DFT results

At the r²SCAN+rVV10 level, Ba2Mg4Ir3 [I4/mmm] shows a mean atomic volume of 22.8 Å³ per atom.
According to r²SCAN+rVV10, AsPScZr [P4/nmm, #129] has a mean atomic volume of 19.2 Å³ per atom.
At the DFT-r2SCAN level, BaO5Sr4 [R3m, #160] shows a mean atomic volume of 17.8 Å³ per atom.
According to r²SCANh, Mg5HfNb5BO21 [Cc] has a mean atomic volume of 12.9 Å³ per atom.
According to DFT-r2SCAN, C2Cr2Mo [Cmcm, #63] has a mean atomic volume of 10.3 Å³ per atom.
According to DFT-HSE06, K2P2Si [Ibam, #72] has a mean atomic volume of 27.3 Å³ per atom.
According to DFT-r2SCAN, Sc5Ti4N7 [P-3m1] has a mean atomic volume of 11.9 Å³ per atom.
At the DFT-r2SCAN level, Zr9C6As4 [P-3m1] shows a mean atomic volume of 15.7 Å³ per atom.
According to DFT-r2SCAN, NbB3O7 [Cm] has a mean atomic volume of 9.2 Å³ per atom.
According to r²SCAN+rVV10, defect chalcopyrite CdAl2Te4 [I-4] has a mean atomic volume of 32.3 Å³ per atom.
According to r²SCAN+rVV10, O6Tl2W [P2/c, #13] has a mean atomic volume of 12.8 Å³ per atom.
Experimentally, Cr2B (I4/mcm) has a volume of 9.67 Å³/atom (diffraction). At the DFT-r2SCAN level, Cr2B [Fddd] shows a mean atomic volume of 9.4 Å³ per atom.